Computed values

With r2SCAN, we obtain for BiNbO₄ [Cmc2₁, #36] a hole effective mass (harmonic mean over directions) of 1.474 m₀.

With r2SCAN, we obtain for AgAl₄CoSc₂ [Amm2, #38] a ΔHf of -0.4 eV atom⁻¹.

Calculations on OSc₃ [P6₃/mcm, #193] with TM yield a ΔHf of -1.5 eV atom⁻¹.

Calculations on Al₂Ga₄InSb₇ [R3m, #160] with HSE06 yield a calculated smallest valence-to-conduction band gap at the same k-point of 0.625 eV.

Calculations on Ge₅SiSn₆ [P3m1, #156] with GFN1-xTB (tight binding) yield an atomic volume of 28 Å³/atom.

With HSE06+D3(BJ), we obtain for C₅H₅Cl₃Ti [P2₁/m, #11] (1.5 GPa) a calculated Eg of 3.7 eV.

With PET-OMAD-S (machine-learned potential), we obtain for BiMoN3 [Ama2] a G_VRH of 47.07 GPa, an E_VRH of 121.0 GPa, a Poisson's ratio (Voigt–Reuss–Hill average) of 0.286, a polycrystalline longitudinal elastic wave velocity vl of 4.612 km/s, a polycrystalline shear wave velocity of 2.525 km/s and an elastic Debye temperature θD of 335.4 K.

Experiment gives Cr2HgO4 (Fd-3m) an ordered moment of 1.74 μB (for Cr, assuming a single magnetic phase, at a low temperature, by neutron diffraction, on a polycrystal). Calculations on Cr₂HgO₄ [I4₁/amd, #141] ((100) in-plane biaxial strain of -3%) with r2SCAN yield a largest atomic spin magnetic moment of 2.410 μB and an average in-plane stress (tensile positive) of -7.316 GPa.